BaLa2ZnO5 [I4/mcm, no. 140] / r2SCAN+D4 / mean atomic volume 15.2 Å³/atom; vs expt.: volume = 15.38 Å³/atom (diffraction)